langasite Ba3Fe3TaSi2O14: calculated and measured properties

Curie-Weiss temperature: calculated: r²SCAN+U -118 K | lab: -160 K (from the magnetic susceptibility)